yttrium gallium garnet (Y$_{3}$Ga$_{5}$O$_{12}$) by r²SCAN => mean atomic volume 11.6 A^3/atom; vs experiment: volume = 11.55 Å³/atom (diffraction)